DFT results

- ordered SnS$_{1.5}$Se$_{0.5}$ in P3m1, trigonal, under 1 GPa pressure: PBE+D3(BJ) (remark: doubtful) mean electronic relative permittivity 9.729
- rock-salt NaH: r2SCAN+D3(BJ)-ATM mean electronic relative permittivity 2.893, long-wavelength refractive index (mean over directions) 1.701, birefringence (extraordinary less ordinary index) 0.000; vs experimental value: refractive index = 1.47 (at 589 nm, 298 K)
- ordered Sc$_{0.5}$In$_{0.5}$N in R$\bar{3}$m, rhombohedral, -0.75% [0001] uniaxial strain: DFT (r2SCAN) mean electronic relative permittivity 8.065
- wurtzite BN, +3% [11$\bar{2}$0] uniaxial strain: DFT (PBE) mean electronic relative permittivity 4.624; vs experimental value: unstrained BN (F-43m): electronic permittivity = 4.46
- ZnTe, (001) in-plane biaxial strain of -0.75%: AM05 (remark: doubtful) mean electronic relative permittivity 9.104; vs experimental value: unstrained ZnTe (sphalerite, F-43m): electronic permittivity = 7.28
- β-NaS, (11$\bar{2}$0)-plane biaxial strain: +3%, cell clamped out of plane: DFT (PBEsol) (remark: doubtful) mean electronic relative permittivity 4.163, long-wavelength refractive index (mean over directions) 2.040
- TiSiO$_{4}$ in Cmmm, orthorhombic, -1% [001] uniaxial strain: DFT (PBE) (remark: doubtful) mean electronic relative permittivity 5.749
- AlAs: RPBE+D4 mean electronic relative permittivity 9.042, long-wavelength refractive index (mean over directions) 3.007, birefringence (extraordinary less ordinary index) 0.000; vs experimental value: electronic permittivity = 8.5, refractive index = 3.18 (near the band-gap wavelength)
- AlSb: PBE+D3(BJ) mean electronic relative permittivity 11.74; vs experimental value: electronic permittivity = 10.24 (zincblende, from refractive index)
- Ti$_{2}$AlCuO$_{6}$ in R3, rhombohedral, (0001) in-plane biaxial strain of +1.2%: DFT (r2SCAN) (remark: doubtful) mean electronic relative permittivity 8.003, long-wavelength refractive index (mean over directions) 2.829
- GaIn$_{2}$ScO$_{6}$ in R3, rhombohedral: DFT (LDA) mean electronic relative permittivity 4.741, long-wavelength refractive index (mean over directions) 2.177, birefringence (extraordinary less ordinary index) -0.060
- SnF2 in P41212, -1% biaxial strain in the (110) plane: DFT (r2SCAN) mean electronic relative permittivity 3.127, long-wavelength refractive index (mean over directions) 1.768
- MgNaAs in P4/nmm, tetragonal, uniaxial [100] strain of -1.5%, laterally clamped: DFT (PBEsol) (remark: doubtful) mean electronic relative permittivity 8.182, long-wavelength refractive index (mean over directions) 2.861
- zinc-blende AlN: PBE+D3 mean electronic relative permittivity 4.606, long-wavelength refractive index (mean over directions) 2.146, birefringence (extraordinary less ordinary index) 0.000; vs experimental value: electronic permittivity = 4.2 (zinc blende); AlN (P63mc): refractive index = 2.15 (infrared)
- YAlO3 in R-3c, +1.5% uniaxial strain along [0001]: DFT (PBE) mean electronic relative permittivity 4.231; vs experimental value: unstrained YAlO3 (orthorhombic distorted perovskite (Pbnm), Pnma): electronic permittivity = 3.625 (single crystal, along b, 300 K, spectroscopic ellipsometry)
- CuAu-ordered In$_{0.5}$Ga$_{0.5}$P in P$\bar{4}$m2, tetragonal, (001) in-plane biaxial strain of +2%: DFT (PBE) (remark: doubtful) mean electronic relative permittivity 12.34